Computed values

[DFT-PBE] Hf₄MnSb in P4/mcc, No. 124: lattice constant a = 6.546 Å, length of lattice vector c = 5.877 Å
[PET-OMat-S (machine-learned potential)] KCuNbN₂ in P4̄m2, No. 115: ΔEf = -0.2 eV/atom
[DFT-PBEsol] MnNiCoPd in P4mm, No. 99: theoretical density = 9.448 g/cc, average nearest-neighbor distance = 2.502 Å, lattice constant a = 2.643 Å, length of lattice vector c = 7.019 Å, average Ni-site bond length (8 nearest neighbors) = 2.479 Å
[DFT-r2SCAN] AlSb in F-43m: cell volume per atom = 30 Å^3/atom [experiment: volume 28.86 Å³/atom (diffraction)]